## Mg2Ni3Si [P4132, #213]
r2SCAN results
density: 5.39 g/cm³
energy above competing phases: 21 meV/atom
cohesive energy: 4.10 eV/atom
states at Fermi level: 0.52 per eV per atom

## KFe11O17 [P63/mmc]
r²SCAN+U results
magnetic moment: 0.00 μB per atom

## TaV26N27 [P-6m2, #187]
r2SCAN results
density: 6.75 g/cm³
energy above competing phases: 8 meV/atom
cohesive energy: 6.12 eV/atom
states at Fermi level: 0.10 per eV per atom

## FeB-type MnB [Pnma], (110) surface
r2SCAN results
surface energy: 2.82 J/m²

## CsPt2Sn [Pmmn, #59], (001)-oriented surface
r2SCAN results
surface energy: 0.18 J/m²

## TiRu3O8 [Immm, #71]
r2SCAN results
remark: the magnetic order is undecided
magnetic moment: 0.00 μB per atom

## RbMgAs [P4/nmm, #129]
HSE06+D3 results
calculated band gap: 2.15 eV

## YBiOS2 [P4/nmm, #129]
r2SCAN results
magnetic moment: 0.00 μB per atom

## Rb3SiH3S2 [I4cm]
HSE06 results
magnetic moment: 0.00 μB per atom

## WMoO6 [P21/c, #14], (001)-oriented surface
r2SCAN results
surface energy: 0.35 J/m²

## NiP2 [Pnma]
r2SCAN results
formation energy: -0.38 eV per atom
observed: NiP2 (C2/c): formation enthalpy -129 kJ/mol (powder, thermochemical tables)

## CuVO3 [Pnma]
r2SCAN results
bulk modulus: 53 GPa

## FeCoB [Ima2, #46], (101)-oriented surface
r2SCAN results
surface energy: 2.70 J/m²

## ZnBe3Se4 [Pm, #6]
a search for surface states (r²SCAN+rVV10) results
remark: may differ on a face or cut of like energy
calculated semilocal surface band gap: 2.69 eV

## Ti4Pd20AgAu11In4 [P4/mmm, #123]
r2SCAN results
formation energy: -0.44 eV per atom

## Mg14FeCrO16 [Pmmm, #47]
r²SCAN+U results
formation energy: -2.85 eV per atom